cubic double perovskite La$_{2}$MnCoO$_{6}$ was studied in PET-OMat-S (machine-learned potential) (remark: without LO-TO splitting), where its highest optical phonon frequency at Γ equals 787 cm-1. Experimentally, La2MnCoO6 (P21/c) has a highest zone-centre phonon of 642 cm⁻¹ (polycrystal, 295 K, Raman).